[DFT (r2SCAN)] Nd2Sn2O7 (Fd-3m): E_form = -2.79 eV/atom; vs experiment: formation enthalpy -3061 kJ/mol, or -2.884 eV/atom (drop solution calorimetry with the oxides' enthalpies)